With rev-vdW-DF2, we obtain for ThO2 in Fm-3m a volume of 14.6 A^3/atom. Experimentally, it has a volume of 14.57 Å³/atom (diffraction).